Simulation summary

We ran PET-OMat-S (machine-learned potential) on orthorhombic TaVO5 [Pmn21] (-1.5% biaxial strain in the (100) plane) and found that its volume is 13 Å³/atom. Experimentally, unstrained TaVO5 (Pnma) has a volume of 16.19 Å³/atom (diffraction).

We ran MACE-MPA-0 (machine-learned potential) on tetragonal MnFePtCo [P4mm] and found that its lowest optical phonon at the zone centre (negative if imaginary) is 111.1 cm⁻¹.

When rhombohedral LiOsO3 [R-3c] (-1.5% biaxial strain in the (0001) plane) is calculated with PET-OMAD-S (machine-learned potential), the energy relative to the unstrained cell is 3.903 meV/atom and the mean in-plane stress, positive in tension is -4.378 GPa.

When monoclinic ordered Sb2S1.5Se1.5 [P2/m] (on the lattice of In4S3Se3) is calculated with r²SCAN+D3(BJ) (remark: doubtful: the gap is so narrow that the bands may be crossed or inverted), the computed band gap is 0.1 eV. In experiments on Sb2S1.5Se1.5 (alloy, Pnma), the band gap is 1.33 eV (nanostructure, optical absorption).

We ran DFT-PBE on tetragonal LaYAl2O6 [I-42m] (+3% biaxial strain in the (001) plane, other dimensions held) and found that its mean electron mass is 0.73 m_e.

We ran DFT-PBEsol on orthorhombic CdCu [Amm2] (on the lattice of AuCu) and found that its density of states within about 0.2 eV of the Fermi level is 0.301 states/eV per atom and its mean Fermi velocity is 12.45 10⁵ m/s.

When orthorhombic Ta2O5 [Cmmm] is calculated with DFT-PBEsol (remark: without LO-TO splitting), the top optical phonon is 855 cm-1.

We ran DFT-PBE on orthorhombic HfZrNbN3 [Imm2] (+0.75% biaxial strain in the (100) plane) and found that its volume is 12 Å³/atom.

We ran MS2 on CuInSn [I4mm] (at 3 GPa) (remark: doubtful) and found that its density of states within about 0.2 eV of the Fermi level is 0.457 states/eV per atom and its mean Fermi velocity is 9.687 10⁵ m/s.

We ran HSEsol on monoclinic InScO3 [C2/m] (at 10 GPa) and found that its computed smallest direct gap is 4.867 eV.

When tetragonal ordered PbS0.5Se0.5 [P-4m2] is calculated with LAK, the energy of formation is -0.5 eV/atom.

We ran optB88-vdW on TaSnS2Se2 [P3m1] (-2.4% biaxial strain in the (0001) plane, other dimensions held) (remark: doubtful) and found that its energy relative to the unstrained cell is 13.88 meV/atom.

We ran DFT-PBEsol on monoclinic HfMo2TiO8 [P2/m] (+0.5% uniaxial strain along [001]) and found that its net moment is 0.3 μB/atom.

We ran DFT-PBE on tetragonal Al3PAs2 [I-4m2] and found that its computed smallest direct gap is 1.850 eV.

We ran DFT-PBEsol on tetragonal RbZn4As3 [P4/mmm] (+1.6% uniaxial strain along [110]) and found that its mean transverse strain is -0.574 %.

When trigonal LaAlO3 [P3m1] is calculated with DFT-PBEsol, the energy of formation is -2.8 eV/atom. Measurements on La2Al2O6 (R-3c) find a formation enthalpy of -3588 kJ/mol, or -3.7185 eV/atom (298 K).

When BP [P-6m2] is calculated with DFT-PBE, the volume is 10 Å³/atom. As measured, BP (F-43m) has a volume of 11.77 Å³/atom (diffraction).

When trigonal InGa2P3 [P3m1] (+1.5% biaxial strain in the (0001) plane) is calculated with PET-OMAD-S (machine-learned potential), the volume is 22 Å³/atom.

We ran MACE-MPA-0 (machine-learned potential) on CuAlTe2 [P3m1] and found that its volume is 28 Å³/atom.

When hexagonal GeTe [P63/mmc] is calculated with rev-vdW-DF2, the energy of formation is -0.1 eV/atom. Experiment gives GeTe (R3m) a formation enthalpy of -7.8 kcal/mol, or -0.169 eV/atom (298 K).

When monoclinic NaAgGa2S4 [C2/m] (at 1 GPa) is calculated with DFT (LDA), the computed smallest direct gap is 0.983 eV.

When hexagonal SiC [P63mc] (started as P63mc (form 1)) is calculated with HSE06@PBE, the computed band gap is 2.9 eV. In the lab, SiC (6H, P63mc) shows a band gap of 3.02 eV (indirect).

We ran PBE0@PBE on trigonal CaMg2PBi [P3m1] (+3.6% biaxial strain in the (11-20) plane, other dimensions held) and found that its computed band gap is 1.5 eV.

We ran DFT (LDA) on trigonal ordered CuS0.5Se0.5 [P3m1] (-1.5% biaxial strain in the (0001) plane) and found that its volume is 17 Å³/atom.

We ran MACE-MPA-0 (machine-learned potential) on orthorhombic ordered Zr0.5Ti0.5Si [Pmn21] (-1.6% biaxial strain in the (001) plane) and found that its volume is 16 Å³/atom.

When tetragonal Ca2FeNiO6 [P4/mmm] is calculated with DFT-PBEsol, the density is 4.729 g/cm³, the mean distance to the nearest neighbour is 1.988 Å, the lattice constant a is 3.726 Å, the lattice constant c is 7.351 Å and the mean distance from the Fe site to its 6 nearest neighbours is 1.850 Å.

We ran DFT (LDA) on trigonal InAlPSb [P3m1] (-2.4% biaxial strain in the (10-10) plane, other dimensions held) and found that its density of states within about 0.2 eV of the Fermi level is 0.096 states/eV per atom.

We ran DFT-PBEsol on cubic VTe2 [Pa-3] and found that its net moment is 1.0 μB/atom.

When orthorhombic KLiTa2O6 [Cmmm] is calculated with SevenNet-l3i5 (machine-learned potential), the lowest optical phonon at the zone centre (negative if imaginary) is -210.1 cm⁻¹.

When orthorhombic ordered W0.5Mo0.5N [Pmm2] (+0.75% uniaxial strain along [010]) is calculated with DFT-PBEsol, the volume is 10 Å³/atom.

We ran DFT-PBE on LiZr2NiIn [Cmmm] (-1% biaxial strain in the (001) plane) and found that its density of states within about 0.2 eV of the Fermi level is 0.842 states/eV per atom, its energy relative to the unstrained cell is 1.003 meV/atom and its mean in-plane stress, positive in tension is -0.818 GPa.

We ran DFT-r2SCAN on orthorhombic B4N3Sb [Pmm2] and found that its density of states within about 0.2 eV of the Fermi level is 0.121 states/eV per atom.